* Sc2GaN3 (space group I4/mmm), at 3 GPa: GGA-PBEsol frequency of the lowest Γ-point optical mode (negative values denote imaginary frequencies) 79.64 cm-1
* MnAlF5 (space group Immm, #71), (100)-plane biaxial strain: +0.8%: r²SCAN+rVV10 volume per atom 12.2 Å³/atom; vs measured: unstrained MnAlF5 (Cmcm): volume = 12.03 Å³/atom (diffraction)
* NaRhSe2 (space group R3m, #160): PET-MAD-S 1.6+D3(BJ) (machine-learned potential) volume per atom 21.8 Å³/atom
* WNb2Mo5 (space group I4/mmm, #139): AM05 volume per atom 15.8 Å³/atom
* VCoGe (space group P63/mmc, #194), (0001)-plane biaxial strain: -2.4%: r²SCAN lattice strain perpendicular to the (0001) planes 2.412 %
* Cd2Zn2Se3Te (space group Pm), +4.5% shear strain between [001] and [010]: Stillinger-Weber (force field) (remark: without LO-TO splitting) highest Γ-point phonon frequency 306 cm-1
* In2Al3P4Sb (space group R3m, #160): r²SCAN+D3(BJ) volume per atom 23.9 Å³/atom
* Fr2TlInCl6 (space group Fm-3m, #225): r²SCAN theoretical density 4.703 g/cm³, average nearest-neighbor distance ⟨dNN⟩ 2.863 angstrom, a-axis lattice constant 11.14 angstrom, average first-shell bond length around the Cl site 2.529 angstrom
* SnSiO4 (space group C2221): PBEsol+U mh* (harmonic average over directions) 3.613 mₑ
* RhPtZnIn (space group Pmmm, #47): r²SCAN+D3(BJ)-ATM electronic density of states near the Fermi level (within about 0.2 eV) 0.247 states/eV per atom, average vF 6.610 10⁵ m/s
* PbSe2 (space group I4/mcm, #140): r²SCAN (remark: without LO-TO splitting) highest Γ-point phonon frequency 270 cm-1
* hexagonal ZrO: BEEF-vdW electronic density of states near the Fermi level (within about 0.2 eV) 0.041 states/eV per atom